Computed values

| Crystal | Space group | Case | Theory | Remark | Result | lab value |
|---|---|---|---|---|---|---|
| MoSiC2 | P3m1 | - | PBEsol | without LO-TO splitting | highest-frequency Γ mode without LO–TO splitting 777 cm⁻¹ | - |
| tungsten diarsenide (WAs2) | C2/m | - | PET-OMat-S (machine-learned potential) | - | mean atomic volume 17 Å3/atom | - |
| alpha-beryllium chloride | - | +4.5% uniaxial strain along [001] | PET-OMAD-S+D3(BJ) (machine-learned potential) | - | mean atomic volume 21 Å3/atom | unstrained BeCl2 (Ibam): volume = 22.58 Å³/atom (diffraction) |
| tetragonal perovskite PbVO3 | - | spins ferromagnetic | LDA+U | - | net magnetic moment μ 0.2 μB/atom | - |